DFT results

* LiSe8 in C2/m, monoclinic: DFT-LDA (remark: without LO-TO splitting) highest-frequency Γ mode without LO–TO splitting 389 cm⁻¹
* Bi4O7 in P-1, triclinic: r2SCAN meta-GGA E_form -1.20 eV/atom
* SnSi6C in P-42m, tetragonal: HSEsol volume 18.3 Å³ per atom
* AlB6N4P3 in R3m, -1.5% biaxial strain in the (0001) plane: AM05 DOS near E_F (about ±0.4 eV) 0.053 states/eV per atom
* V2TiWC4 in Pmm2, orthorhombic: DFT (PBEsol) (remark: without LO-TO splitting) highest-frequency Γ mode without LO–TO splitting 650 cm⁻¹
* AuNiAg4 in P4/mmm, tetragonal: HSE06 hybrid DFT theoretical E_gap 0.00 eV
* ordered YIn0.5Ga0.5 in Amm2, orthorhombic: MS1 (remark: doubtful) ⟨v_F⟩ 3.123 10⁵ m/s
* Cu2ZnI2Cl2 in Cmm2: DFT-LDA ε_∞ (isotropic average) 5.216, polarization-averaged long-wavelength refractive index 2.284
* GaSb3STe5 in R3m, rhombohedral, under an applied pressure of 1 GPa: rVV10 volume 30.2 Å³ per atom
* ordered TiW0.5Mo0.5SSe3 in Pmm2, orthorhombic, -1% (010) biaxial strain: rVV10 volume 21.0 Å³ per atom
* AlYO3 in Pmc21, orthorhombic: PET-OMat-S (machine-learned potential) (remark: without LO-TO splitting) highest-frequency Γ mode without LO–TO splitting 773 cm⁻¹
* Mg2HgZnSe4 in P-4m2: BEEF-vdW bulk modulus B_0 44 GPa
* La4S2TeSeH4 in C2/m, monoclinic, +0.75% (010) biaxial strain: DFT (PBEsol) volume 19.0 Å³ per atom
* CdBa2H6 in Fm-3m, cubic: DFT (PBEsol) static dielectric constant ε_0 20.3
* Ta2Co in I4/mcm, +2% biaxial strain in the (110) plane, other dimensions held: HSE06 hybrid DFT (remark: without LO-TO splitting) highest-frequency Γ mode without LO–TO splitting 297 cm⁻¹
* TaSe2 in R-3m, rhombohedral, (0001)-plane biaxial strain: +3%, cell clamped out of plane: rVV10 DOS near E_F (about ±0.2 eV) 0.671 states/eV per atom, ⟨v_F⟩ 4.113 10⁵ m/s, strain energy 17.65 meV per atom, ⟨σ_∥⟩ (tension positive) 3.766 GPa
* Al4In3P7 in R3m, rhombohedral, uniaxial [1-100] strain of +3.6%, laterally clamped: DFT (PBEsol) lowest optical phonon frequency at Γ (imaginary shown as negative) 37.21 cm⁻¹, ε_∞ (isotropic average) 9.528, polarization-averaged long-wavelength refractive index 3.087
* Al2GaPSb2 in Imm2, orthorhombic: PET-OMat-S (machine-learned potential) volume 26.8 Å³ per atom
* YK2O6I in Fm-3m, cubic, (001)-plane biaxial strain: +3%, cell clamped out of plane: r2SCAN meta-GGA lowest optical phonon frequency at Γ (imaginary shown as negative) 112.2 cm⁻¹
* corundum-type In2S3: PET-OMat-S+D3(BJ) (machine-learned potential) E_form -0.67 eV/atom [measured: In2S3 (I41/amd): formation enthalpy -82.8 kcal/mol (Knudsen mass spectrometry)]
* BAl4As4Sb in Imm2, orthorhombic: DFT (PBEsol) shear modulus (VRH average) 39.94 GPa, modulus of elasticity (Hill average) 101.6 GPa, VRH Poisson's ratio 0.272, calculated Vickers hardness (empirical relation) 6.032 GPa, speed of sound (longitudinal, polycrystalline) 5.593 km/s
* Al5Ir4Ta in P4/mmm, tetragonal: optB88-vdW (remark: doubtful: it includes the strain energy of another functional's geometry) E_form -0.81 eV/atom
* Zn4TaNbN6 in C2: vdW-DF3-opt1 volume 12.3 Å³ per atom
* InTiGa2 in P4/mmm: AM05 DOS near E_F (about ±0.2 eV) 0.633 states/eV per atom, ⟨v_F⟩ 5.060 10⁵ m/s
* BaCaZn2Sn2 in P-3m1: vdW-DF3-opt2 theoretical E_gap 0.00 eV
* TeO2 in Fdd2: HSE06 hybrid DFT theoretical E_gap 4.45 eV [measured: TeO2 (P41212): band gap 3.58 eV (powder, 295 K, diffuse reflectance)]
* PdLaAs in F-43m, cubic: r2SCAN meta-GGA volume 24.0 Å³ per atom
* WRu3O8 in Immm, orthorhombic: r2SCAN meta-GGA volume 10.7 Å³ per atom
* Sn2Sc6O in Fm-3m, cubic: DFT-LDA E_form -1.21 eV/atom
* Heusler AlCu2Ti, +1% (110) biaxial strain: PET-OMAD-S (machine-learned potential) volume 13.4 Å³ per atom [measured: unstrained AlCu2Ti (Fm-3m): volume 13.66 Å³/atom (diffraction)]
* SnLa2CaN in P4/mmm, tetragonal: HSE06 hybrid DFT lowest optical phonon frequency at Γ (imaginary shown as negative) 88.63 cm⁻¹
* AuPdSrSi2 in I-4m2, tetragonal, +2.4% [110] uniaxial strain: HSE06 hybrid DFT (remark: without LO-TO splitting) highest-frequency Γ mode without LO–TO splitting 339 cm⁻¹